Calculations on cubic HfCoSi (space group F4̄3m) with DFT-LDA yield an electronic DOS in a window of about ±0.2 eV centered on the Fermi energy of 1.673 states/eV per atom, a mean Fermi velocity ⟨v_F⟩ of 1.633 10⁵ m/s, a spin polarization near E_F of -12.45 % and a max. atomic spin moment m_s of 0.307 μ_B.
With PBE+D3, we obtain for trigonal GaB₅N₄P₂ (space group P3m1) an electronic DOS in a window of about ±0.4 eV centered on the Fermi energy of 0.072 states/eV per atom.
Calculations on brezinaite (Cr3S4) (space group C2/m) with MACE-MPA-0 (machine-learned potential) (remark: not the ground state) yield a mean atomic volume of 17.1 Å^3/atom. When it is measured, the volume is 15.71 Å³/atom (diffraction).
Calculations on V4Bi2O9 (space group Pbam) with PBE+U yield a cell parameter a of 8.200 angstrom, a lattice parameter b of 8.578 angstrom and a unit cell dimension c of 6.198 angstrom.
With PET-OMat-S (machine-learned potential), we obtain for W5MoN6 (space group P-6m2) (remark: without LO-TO splitting) a top zone-centre optical mode of 470 cm⁻¹.
With PBE+D3(BJ), we obtain for monoclinic LiGaCl₄ (space group C2/m) (-3% [010] uniaxial strain) an E(ε) − E(0) of 4.216 meV atom⁻¹ and a uniaxial stress σ (positive in tension) of -2.127 GPa.
Calculations on monoclinic ordered Ga₂Sb₀.₅P₁.₅As (space group Cm) with PET-OMAD-S (machine-learned potential) yield a ΔH_f of -0.15 eV atom⁻¹.
Calculations on trigonal ScGaAl₄N₆ (space group P3m1) with SevenNet-0 (machine-learned potential) yield an elastic stiffness c44 of 70.14 GPa.
Calculations on Na4SnO3 (space group Cc) (-1.6% biaxial strain in the (100) plane) with PBE0@PBE yield a calculated bandgap energy of 3.41 eV.
Calculations on hexagonal TaN (space group P6̄2m) ((101̄0) biaxial strain, ε_∥ = +1.5%, ε_⊥ = 0) with r2SCAN meta-GGA yield a mean distance to the closest neighbouring atom of 2.098 angstrom, a minimum first-shell coordination distance d_min of Ta of 2.049 angstrom and a longest Ta bond length in the first coordination shell of 2.198 angstrom.
With DFT (PBEsol), we obtain for A15 Nb₃Rh ((001) in-plane biaxial strain of -0.8%) an electronic DOS in a window of about ±0.2 eV centered on the Fermi energy of 0.779 states/eV per atom, an E(ε) − E(0) of 3.912 meV atom⁻¹ and an avg. in-plane stress (+ = tension) of -3.933 GPa.
Calculations on rock-salt KBr (pressure: 2 GPa) with r2SCAN meta-GGA yield a directionally averaged hole effective mass (harmonic mean) of 1.227 m_0 and a T_m of 1264 K. As measured, KBr (cubic, Fm-3m) at ambient pressure has a melting point of 728 °C (single crystal).